crystal & space group & system & experiment & theory & remark & computed electronic band gap [eV] \\
\hline
CsFe2P2 & I4/mmm & on the lattice of CsFe2As2 & - & PBEsol+DMFT & - & 0.0 \\
trigonal RbTlHg$_{2}$Sb$_{2}$ & P$\bar{3}$m1 & - & - & HSE06 & - & 0.0 \\
rhombohedral Cd$_{5}$Hg$_{3}$Se$_{6}$Te$_{2}$ & R3m & - & - & vdW-DF-cx & - & 0.0 \\
trigonal PdPtNiTe$_{6}$ & P312 & - & - & HSEsol & - & 0.0 \\
hexagonal Xe & P6$_{3}$/mmc & pressurized to 2 GPa & Xe (solid, Fm-3m) at ambient pressure: band gap = 9.3 eV (55 K) & LDA (VWN) & - & 5.9 \\
C16H12N8Se2 & P-1 & at 1.5 GPa & - & SCAN0 & - & 3.7 \\
trigonal ordered InTe$_{0.5}$Se$_{0.5}$ & P3m1 & - & - & sX-LDA & - & 0.5 \\
B2 CoFe & Pm-3m & - & CoFe (phase not stated): band gap = 0 eV (metallic, no gap) & r2SCAN & - & 0.0 \\
trigonal GaAlPAs & P3m1 & biaxially strained by +3% in the (0001) plane, cell otherwise fixed & - & DD-PBE0 & - & 1.3 \\
tetragonal BeNa$_{2}$GeO$_{4}$ & I$\bar{4}$, tetragonal & on the lattice of BeAg2GeO4 & - & HSE06 & - & 5.5 \\
trigonal Ir$_{5}$Ni$_{2}$Si$_{2}$Ge$_{2}$ & P3m1 & - & - & LDA & - & 0.0 \\
trigonal Bi$_{4}$As$_{2}$Se$_{3}$ & P$\bar{3}$m1 & uniaxial strain ε = -0.75% along [1$\bar{1}$00] & - & r²SCANh & - & 0.9 \\
tetragonal SrTaNO$_{2}$ & P4mm & - & SrTaNO2 (perovskite, I4/mcm): optical gap = 2.1 eV (powder, 298 K, diffuse reflectance onset) & SCAN & - & 1.9 \\
rhombohedral HfSHCl & R3m & - & - & PBE0 & - & 4.0 \\
AcLaTl2Te3Se & C2/m & +1% biaxial strain in the (001) plane, other dimensions held & - & PBE0 & - & 2.6 \\
trigonal MnRe$_{2}$O$_{8}$ & P$\bar{3}$m1 & +1.5% equibiaxial strain in (0001) & - & LDA+U & not the ground state & 2.6 \\
Ag2AlGaO4 & P2/m & - & - & revM11 & - & 8.3 \\
tetragonal FePt$_{2}$Zn & P4/mmm & +1.2% equibiaxial strain in (001) & - & BLYP & - & 0.0 \\
monoclinic ordered GaTe$_{0.25}$Se$_{0.75}$ & Cm & - & - & rev-vdW-DF2 & - & 0.5 \\
rhombohedral Na$_{4}$CdAs$_{2}$ & R$\bar{3}$m & +1.2% equibiaxial strain in (0001) & - & HSE06 & - & 1.0 \\
monoclinic Al$_{2}$B$_{4}$As$_{3}$PSb$_{2}$ & Cm & uniaxial strain ε = +3% along [010] & - & AM05 & - & 0.3 \\
orthorhombic Pt$_{3}$Pd$_{2}$In & Fddd & pressurized to 10 GPa & - & PBEsol+DMFT & - & 0.0 \\
monoclinic Ba$_{2}$BiNbO$_{6}$ & C2/m & - & Ba2BiNbO6 (double perovskite, R-3): band gap = 2.8 eV (film, 300 K, UV-vis-NIR absorption) & r2SCAN & - & 2.4 \\
monoclinic V$_{3}$GaO$_{8}$ & Cm & FM spin arrangement & - & r2SCAN & - & 0.0 \\